First-principles data

Cu6PbGa (space group No. 25); DFT (PBE); calculated band gap: 0.00 eV
ordered Mg0.5Zn0.5O (space group No. 156), under 5 GPa pressure; LAK; calculated band gap: 2.25 eV [measured: Mg0.5Zn0.5O (alloy, P63mc): band gap = 4.5 eV (film)]
BAlN2 (space group No. 160); PET-OMat-S (machine-learned potential) (remark: without LO-TO splitting); top optical phonon: 1001 cm⁻¹
ordered Zn0.5Cd0.5Cu2SiSe4 (space group No. 6); PET-OMat-S+D3(BJ) (machine-learned potential); volume: 21.5 Å³ per atom
GaScAl2O6 (space group No. 121); DFT (PBE); calculated band gap: 2.29 eV
CPb3 (space group No. 115); BLYP; density of states within about 0.2 eV of the Fermi level: 0.512 states/eV per atom; mean Fermi velocity: 6.183 10⁵ m/s
ScGaAl2Se6 (space group R3); MACE-MPA-0 (machine-learned potential); energy of formation: -0.87 eV per atom
WTiMo2S8 (space group No. 25); rev-vdW-DF2; volume: 18.0 Å³ per atom
Li2Co3NbO8 (space group No. 166); PW91; calculated smallest direct gap: 0.871 eV
delta3-MoN; SevenNet-l3i5 (machine-learned potential); volume: 10.3 Å³ per atom [measured: volume = 10.01 Å³/atom (diffraction)]
PtFeNi6 (space group No. 65); DFT (PBE); density of states within about 0.4 eV of the Fermi level: 1.157 states/eV per atom; spin polarisation near the Fermi level: -51.99 %; largest spin moment on one atom: 2.860 μB
FePd3Co3Al (space group P-4m2); EAM (force field); bulk modulus: 158 GPa
ordered Mg0.75Zn0.25O (space group No. 65); optB88-vdW; volume: 9.7 Å³ per atom
TaVN2 (space group P4/mmm); MACE-MPA-0 (machine-learned potential); volume: 9.8 Å³ per atom
AlB2P2As (space group P3m1); r2SCAN meta-GGA; volume: 15.1 Å³ per atom
Co3S4 (space group No. 227); r2SCAN meta-GGA; lattice constant a: 9.253 Å; density: 5.115 g/cm³; mean distance to the nearest neighbour: 2.157 Å [measured: a = 9.401 Å (linnaeite, spinel type, 298 K, X-ray diffraction), density = 4.8 g/cm³ (linnaeite)]
Cs2PtBr6 (space group No. 225), lattice parameters set to Cs2PtCl6 values; PBE0; calculated band gap: 2.78 eV [measured: unstrained Cs2PtBr6 (Fm-3m): optical gap = 1.88 eV (powder)]
GeS (space group No. 194); r²SCAN+rVV10; calculated band gap: 0.00 eV [measured: GeS (Pnma): band gap = 1.65 eV]
cubic SrHfO3 (space group No. 221); DFT (PBE); density: 7.361 g/cm³; mean distance to the nearest neighbour: 2.240 Å; lattice constant a: 4.138 Å; mean distance from the Hf site to its 6 nearest neighbours: 2.069 Å [measured: a = 4.08 Å (perovskite, cubic perovskite cell); SrHfO3 (orthorhombic perovskite, Pnma): density = 7.6 g/cm³]
Ba2SrTi3O9 (space group No. 35); DFT (PBEsol); lattice constant a: 5.577 Å; lattice constant b: 16.71 Å; lattice constant c: 3.998 Å; density: 5.793 g/cm³; mean distance to the nearest neighbour: 2.080 Å; shortest distance from O to its first shell of neighbours: 1.852 Å
TiTaSiGe (space group No. 47), +2% [100] uniaxial strain; DFT (PBE); volume: 16.1 Å³ per atom
ordered SnS0.5Se1.5 (space group No. 156), -2.25% (0001) biaxial strain, out-of-plane dimension fixed; DFT-LDA; calculated band gap: 0.30 eV
Pb3Sn3S5Se (space group No. 8), ε_biax = -4.5% in the (001) plane; DFT (PBEsol); volume: 24.2 Å³ per atom
MgPbO2 (space group No. 99); rev-vdW-DF2; mean electron mass: 0.39 electron masses